Calculations on the (111) surface of Co [Fm-3m] (16.0 Å film) with PBE yield a total magnetic moment per atom of 1.64 μ_B/atom.
With PBEsol, we obtain for NiCo4Fe5 [P4/mmm, tetragonal] a total magnetic moment per atom of 2.13 μ_B/atom. In experiments on NiCo4Fe5 (alloy, Im-3m), the saturation moment per atom is 2.126 μB (300 K, VSM saturation at room temperature).
With PBE, we obtain for the (001) surface of bcc Fe [Im-3m] (7.1 Å film) a total magnetic moment per atom of 2.65 μ_B/atom.
With PBEsol, we obtain for a thin film exposing the (11-20) face of diyttrium carbide (Y2C) (thickness ~7 Å, Ti replacing the outermost Y atoms) a total magnetic moment per atom of 0.17 μ_B/atom.
With r2SCAN, we obtain for the (11-20) surface of CuCo [P-6m2, hexagonal] (film 6.1 angstroms in thickness) a total magnetic moment per atom of 0.93 μ_B/atom.
Calculations on a thin film exposing the (110) face of CoMoSi (thickness ≈ 8 Å, indices referred to the ordered cell, Pt substituted for the outermost Co) with PBE yield a total magnetic moment per atom of 0.15 μ_B/atom.
Calculations on the (0001) surface of D019 Co3Mo (film 8.2 angstroms in thickness) with LDA yield a total magnetic moment per atom of 0.34 μ_B/atom.
Calculations on a sheet of VSe2 [P-3m1] (3 layers) with PBE+D3(BJ) (remark: doubtful) yield a total magnetic moment per atom of 0.15 μ_B/atom.
Calculations on Fe3PtPdNi [Amm2] with PBEsol yield a total magnetic moment per atom of 1.62 μ_B/atom.
Calculations on the (110) surface of Fe2PtNi [Pmmm] (4.2 Å film) with LDA yield a total magnetic moment per atom of 1.75 μ_B/atom.
Calculations on the (001) surface of europium telluride (EuTe) [Fm-3m, cubic] (film 6.4 angstroms in thickness) with revPBE yield a total magnetic moment per atom of 3.50 μ_B/atom.
With PBE, we obtain for CuCoO4 [Cmmm, orthorhombic] a total magnetic moment per atom of 0.32 μ_B/atom.
With PBE+D3(BJ), we obtain for a freestanding sheet of cerium tritelluride (CeTe3) [Cmcm, orthorhombic] (layer number N = 1) a total magnetic moment per atom of 0.19 μ_B/atom.
Calculations on the (100) surface of TaVO4 [Cmmm, orthorhombic] (film 9.9 angstroms in thickness) with PBE yield a total magnetic moment per atom of 0.31 μ_B/atom.
Calculations on VP2O7 [P21] with HSE03 yield a total magnetic moment per atom of 0.10 μ_B/atom.
With AM05, we obtain for GaAlTi2O6 [R3, rhombohedral] a total magnetic moment per atom of 0.20 μ_B/atom.
With PW91, we obtain for the (100) surface of β-manganese dioxide (film 6.7 angstroms in thickness) (remark: not the ground state) a total magnetic moment per atom of 1.00 μ_B/atom.
Calculations on a freestanding sheet of CrTiI6 [R3, rhombohedral] (3-layer stack) with r²SCAN+rVV10 yield a total magnetic moment per atom of 0.50 μ_B/atom.
With PBEsol+U, we obtain for the (100) surface of β-cesium chromium trichloride (film 12.4 angstroms in thickness) (remark: not the ground state) a total magnetic moment per atom of 0.80 μ_B/atom.
With PBE, we obtain for the (101) surface of iron digermanide (FeGe2) [I4/mcm, tetragonal] (film 5.6 angstroms in thickness) (remark: not the ground state) a total magnetic moment per atom of 0.49 μ_B/atom.
With PBEsol, we obtain for Pd3Co2Fe5 [P4/mmm, tetragonal] a total magnetic moment per atom of 1.87 μ_B/atom.
With PBEsol, we obtain for the (001) surface of CoMn2 [Fmmm, orthorhombic] (film 6.0 angstroms in thickness) (remark: doubtful) a total magnetic moment per atom of 1.77 μ_B/atom.
Calculations on the (11-20) surface of CrNaSSe [R3m, rhombohedral] (film 3.7 angstroms in thickness) with LDA yield a total magnetic moment per atom of 0.75 μ_B/atom.
With PBEsol, we obtain for the (100) surface of VTaN [P4/nmm, tetragonal] (film 6.1 angstroms in thickness) a total magnetic moment per atom of 0.11 μ_B/atom.
With PBEsol, we obtain for the (001) surface of alpha-trititanium pentoxide (film 14.9 angstroms in thickness) a total magnetic moment per atom of 0.00 μ_B/atom.
With LDA, we obtain for a freestanding sheet of GaNiS2Br2 a total magnetic moment per atom of 0.00 μ_B/atom.
With rVV10, we obtain for a freestanding sheet of CdI2-type iron(II) bromide [P-3m1, trigonal] (layer number N = 1) a total magnetic moment per atom of 1.33 μ_B/atom.
With LDA, we obtain for SnVS4 [P2/m, monoclinic] a total magnetic moment per atom of 0.09 μ_B/atom.
With PBE, we obtain for nickel (Ni) a total magnetic moment per atom of 0.64 μ_B/atom. Measurements on it find a saturation moment per atom of 0.6 μB (bulk).
With PBEsol, we obtain for Co12Ir3Pd [P-6m2, hexagonal] a total magnetic moment per atom of 1.25 μ_B/atom.
With RPBE, we obtain for NiMn2Pt2CoFe2 [C2/m, monoclinic] a total magnetic moment per atom of 1.95 μ_B/atom.
Calculations on the (110) surface of B2 CoBe (film 3.6 angstroms in thickness) with PBEsol yield a total magnetic moment per atom of 0.50 μ_B/atom.